DFT results

formula; space group; system; functional; result; experiment
WNbMo4; P-3m1; -; PET-OMat-S (machine-learned potential); "stiffness matrix element C44 121.1 GPa; Hill-averaged Poisson ratio 0.313; polycrystalline longitudinal elastic wave velocity vl 5.838 km/s; transverse elastic wave velocity in the polycrystal 3.047 km/s; Debye temperature from elastic constants 400.9 K"; -
Rb2Li2OBr2; I4/mmm; -; vdW-DF2; effective mass of electrons 0.36 m_0; -
Mg3BeSeTe3; Pmm2; -; ωB97X; computed Eg^dir 7.213 eV; -
1T-palladium diselenide; -; sheared by +0.75% between the [0001] and [11̄00] axes; hybrid DFT (HSE06); computed energy band gap 0.0 eV; unstrained PdSe2 (layered pentagonal, Pbca): band gap 0.5 eV (optical transmission and reflection)